Simulation summary

Within LDA, Ti₃S₃Se₂Te (space group #156) (remark: doubtful: it includes the strain energy of another functional's geometry) is found to have an enthalpy of formation of -1.09 eV per atom. Ba2SiS4 (space group Ama2) was studied in HSE06 (remark: doubtful: it includes the strain energy of another functional's geometry), where its enthalpy of formation equals -1.74 eV per atom. Within PBEsol, Tl₂IrSbO₈ (space group #65) (remark: doubtful) is found to have an enthalpy of formation of -0.93 eV per atom. HfCdTlKS₄ (space group #23) was studied in PBEsol, where its enthalpy of formation equals -1.00 eV per atom. As measured, YAg (Pm-3m) has a formation enthalpy of -53.6 kJ/mol, or -0.278 eV/atom. YAg (space group Cmcm) was studied in PET-OMat-S (machine-learned potential), where its enthalpy of formation equals -0.33 eV per atom. Within LDA, Ba2PtHgN (space group P4/mmm) is found to have an enthalpy of formation of -0.72 eV per atom. Within r²SCAN, Li₄Au₅ (space group #139) is found to have an enthalpy of formation of -0.44 eV per atom. Within RPA@PBEsol, Ti₂LiC (space group #166) (remark: doubtful: it includes the strain energy of another functional's geometry) is found to have an enthalpy of formation of -0.36 eV per atom. Within PET-OMat-S (machine-learned potential), Pt₃Au₄ (space group #44) is found to have an enthalpy of formation of 0.03 eV per atom. MoHf₂ (space group #12) was studied in PBEsol, where its enthalpy of formation equals -0.05 eV per atom. NiNb₃O₈ (space group #8) was studied in OFR2 (remark: doubtful: it includes the strain energy of another functional's geometry), where its enthalpy of formation equals -2.41 eV per atom. SnC₂N₂Se₂ (space group #2) was studied in r²SCAN+rVV10, where its enthalpy of formation equals 0.22 eV per atom. CoPt4Fe3 (space group I4/mmm) was studied in PBEsol (remark: not the ground state; doubtful), where its enthalpy of formation equals -0.18 eV per atom. HfAgScTe₄ (space group #74) was studied in PBEsol, where its enthalpy of formation equals -0.77 eV per atom. Co₆WTi (space group #225) was studied in LDA, where its enthalpy of formation equals -0.29 eV per atom. Within HSE06, PbSiGe₂ (space group #38) (remark: doubtful: it includes the strain energy of another functional's geometry) is found to have an enthalpy of formation of 0.21 eV per atom.